DFT results

formula & symmetry & system & measured & theory & remark & result \\
\hline
Ta$_7$Mo & R$\bar{3}$m, #166 & neutral V$_\text{Ta}$ center (next to 14 Ta), 32-atom supercell, Mo-rich conditions & - & HSE06 hybrid DFT & doubtful: it includes the strain energy of another functional's geometry & defect formation enthalpy ΔH$_f$ 3.82 eV \\
chalcopyrite CuInS2 & I-42d & - & band gap 1.53 eV (chalcopyrite) & SOGGA11-X & - & calculated widest band gap in the vicinity of the Fermi level 3.203 eV; calculated electronic gap between occupied and empty levels 3.203 eV \\
NbSnS$_2$Se$_2$ & P$\bar{3}$m1, #164 & In$_\text{Sn}$ center, 1 of 4 replaced & - & DFT-LDA & - & density of electronic states g(E) within roughly 0.4 eV on either side of the Fermi level 0.426 states/eV per atom \\
NiCuF6 & R-3 & (11-20) surface, 12.2 Å film & - & r2SCAN meta-GGA & doubtful: the cells may be in different spin or electronic states, so their differences needn't come from the stated change & E$_{vac}$ − E$_F$ 9.24 eV \\
MnGaIn & Amm2 & - & - & MACE-MPA-0 (machine-learned potential) & - & G$_{Hill}$ 41.51 GPa; VRH Young's modulus 103.0 GPa; polycrystalline Poisson's ratio ν (Hill average) 0.240; v$_L$ (polycrystal) 4.181 km s⁻¹; transverse wave speed c$_T$ in a polycrystalline solid 2.445 km s⁻¹; θ$_D$ from the mean sound velocity 302.0 K \\
TiNi$_9$Sb$_2$ & P4/mmm, #123 & neutral V$_\text{Ni}$ center (site 3 of 4), 48-atom supercell, elemental reference states & - & DFT (PBEsol) & - & defect formation enthalpy ΔH$_f$ 0.68 eV \\
Ta$_5$Fe & C2/m, #12 & - & - & WC & - & density of electronic states g(E) within roughly 0.4 eV on either side of the Fermi level 0.882 states/eV per atom; spin polarization ratio near the Fermi energy 0.95 %; largest atomic spin magnetic moment 0.497 μ_B \\
Co$_2$FeGe & Pm$\bar{3}$m, #221 & - & Co2FeGe (Fm-3m): formation enthalpy -46 kJ/mol (give or take 0.022, at 298 K, by direct synthesis calorimetry) & DFT (PBEsol) & - & ΔE$_f$ -0.12 eV/atom \\
Y$_2$RhNiAl(100) & Imm2, #44 & 8.2 Å thick film & - & mBEEF & doubtful: it includes the strain energy of another functional's geometry & surface formation energy 1.41 J m-2 \\
Ba2MgAu & P4/mmm & (110) surface, 5.7 Å film & - & rev-vdW-DF2 & - & density of electronic states g(E) within roughly 0.2 eV on either side of the Fermi level 1.043 states/eV per atom \\
V3Mn2Fe & P4/mmm & - & - & PET-OMat-S (machine-learned potential) & - & volume per atom 11.8 Å^3/atom \\
TaCrB$_4$ & P6/mmm, #191 & - & - & TM & - & magnetic moment per atom 0.33 μ_B/atom \\
B6Sb & R-3m & - & - & DFT (PBEsol) & - & directional harmonic mean hole mass ⟨1/m$_h$*⟩⁻¹ 0.518 m_e \\
La2Mo2C3 & C2/m & - & - & PET-MAD-S 1.6 (machine-learned potential) & - & lowest zone-center optical phonon frequency (negative if imaginary) 87.78 cm-1 \\
VPd$_4$Cu$_3$ & Pmma, #51 & neutral Pd$_\text{V}$ center, 32-site supercell & - & DFT (PBEsol) & - & density of electronic states g(E) within roughly 0.4 eV on either side of the Fermi level 0.724 states/eV per atom; spin polarization ratio near the Fermi energy 3.84 %; net spin magnetic moment per cell 0.556 μ_B; largest atomic spin magnetic moment 0.320 μ_B \\
YRhH6 & R-3m & - & - & DD-r²SCANH & - & calculated widest band gap in the vicinity of the Fermi level 2.061 eV; calculated electronic gap between occupied and empty levels 2.061 eV \\
Zr2Se3Te & - & neutral Se vacancy (site 3 of 3) in a sheet, 24-atom cell, from the pure elements & - & PET-OMat-S (machine-learned potential) & - & defect formation enthalpy ΔH$_f$ 2.29 eV \\
La$_2$PdGa$_{10}$(101) & I4/mmm, #139 & 12.9 Å thick film & - & r2SCAN meta-GGA & - & average nearest-neighbor distance ⟨d$_{NN}$⟩ 2.651 Å; extent of the slab's atomic coordinates along the surface normal 12.43 Å; min. internuclear distance 2.456 Å \\
CaPtGe(10$\bar{1}$0) & P$\bar{6}$2m, #189 & 12.1 Å thick film & - & rev-vdW-DF2 & - & E$_{vac}$ − E$_F$ 2.98 eV \\
Ti$_2$Rh(110) & I4/mmm, #139 & 6.4 Å thick film & bulk Ti2Rh (phase not stated): band gap 0 eV (a metal, no gap) & r²SCAN+D3(BJ)-ATM & - & calculated energy band gap 0.00 eV \\
C$_{16}$N$_8$H$_{48}$BrCl$_3$ & P1, #1 & - & - & r2SCAN meta-GGA & - & electron effective mass 1.17 m_e \\
InHBr(110) & C2/m, #12 & 12.7 Å thick film & - & HSE06 hybrid DFT & doubtful: the cells may differ in a second way, such as a distortion that only some of them made, so their differences needn't come from the stated change & EA 2.87 eV \\
Ca$_3$PtZn$_8$ & R$\bar{3}$m, #166 & Ag$_\text{Zn}$ center (6-fold site), 1 of 32 replaced & - & r2SCAN meta-GGA & - & energy of substitution 0.13 eV \\
Hf$_3$Cu$_4$Ge$_2$ & P$\bar{6}$2m, #189 & - & - & r2SCAN meta-GGA & - & mass per unit volume 11.25 g cm⁻³; average nearest-neighbor distance ⟨d$_{NN}$⟩ 2.513 Å; lattice parameter a 6.330 Å; c-axis length 3.978 Å; average distance d$_{avg}$ from Ge to the 3 nearest atoms 2.462 Å \\
Hf$_3$ZrO & Pm$\bar{3}$m, #221 & S$_\text{O}$ center, 1 of 8 replaced & - & HSE06 hybrid DFT & - & energy of substitution 2.45 eV \\
Sr$_2$MgAg$_4$Ga$_3$ & P$\bar{4}$m2, #115 & neutral Ga$_\text{i}$ center, 30-site supercell & - & DFT (PBEsol) & - & density of electronic states g(E) within roughly 0.4 eV on either side of the Fermi level 0.472 states/eV per atom \\
hexagonal yttrium disilicide & - & Mg$_\text{Si}$ center, 1 of 16 replaced & - & WC & doubtful: it includes the strain energy of another functional's geometry & energy of substitution 0.23 eV \\
Ni$_2$AuZn(100) & Pmmn, #59 & 6.4 Å thick film & - & r2SCAN meta-GGA & - & density of electronic states g(E) within roughly 0.2 eV on either side of the Fermi level 1.145 states/eV per atom \\
Hf$_4$Ru$_3$Ir & - & (100)-cut slab, ~11 Å slab cut parallel to the {110} planes of the cubic parent structure & - & HSE06 hybrid DFT & - & calculated energy band gap 0.00 eV \\
palladium silicide (Pd$_2$Si) & Fm$\bar{3}$m, #225 & As$_\text{Si}$ center, 1 of 8 replaced & - & HSE06 hybrid DFT & - & density of electronic states g(E) within roughly 0.4 eV on either side of the Fermi level 0.422 states/eV per atom \\
Ca$_2$GaGeAs(010) & P2$_1$/m, #11 & 4.1 Å thick film & - & DFT-LDA & - & surface formation energy 0.75 J m-2 \\
ordered Ta$_{0.75}$Nb$_{0.25}$W & Pmmm, #47 & - & - & r²SCAN+SOC & - & density of electronic states g(E) within roughly 0.4 eV on either side of the Fermi level 0.754 states/eV per atom \\